Task: estimate the HSE06 hybrid DFT result for BaAl2Te4 (I422).
Answer: calculated least direct gap 2.46 eV

Q: What does HSE06 hybrid DFT give for ZrCuSiAs-type LaZnAsO (P4/nmm)?
A: The calculated least direct gap is 1.29 eV.
As measured, it has a band gap of 1.5 eV (tetragonal ZrCuSiAs-type, quoted from earlier work).